DFT results

Within SevenNet-0 (machine-learned potential), Fe3Pt12Cu (P4/mmm) (remark: not the ground state; without LO-TO splitting) is found to have an ω_max(Γ) of 176 1/cm.

alpha-B (R-3m) was studied in PBE0, where its calculated direct gap E_g,dir equals 3.127 eV. In the lab, B (amorphous) shows a smallest direct gap of 1.38 eV (film, from spectral dependence of imaginary permittivity, optical constants).

Cs2CuVO4 (Cmc21) was studied in PBE+U, where its enthalpy of formation equals -2.00 eV per atom.

Within rVV10, Sn2H7N3O2 (P-1) is found to have a min. optical phonon freq. at Γ (imag. as negative) of 32.23 1/cm.

Sn6Ge5Si (P3m1) was studied in PBEsol, where its DOS within ~0.4 eV of E_F equals 0.194 states/eV per atom.

Within PET-MAD-S 1.6 (machine-learned potential), NaSn2As2 (R-3m) ([1-100] axis strained uniaxially by +1.5%) is found to have a volume per atom of 25.8 Å^3/atom. Experiment gives unstrained NaSn2As2 (R-3m) a volume of 25.55 Å³/atom (diffraction).

FeCo3Si2 (C2/m) (ordered, space group C2/m, 41% unlike pairs) was studied in PBEsol, where its volume per atom equals 10.4 Å^3/atom.

Within HSE06+D3(BJ), monoclinic tetrathiafulvalene (C6H4S4) (pressurized to 0.5 GPa) is found to have a calculated direct gap E_g,dir of 2.107 eV and a hole conductivity effective mass (directional harmonic mean) of 1.887 m_e.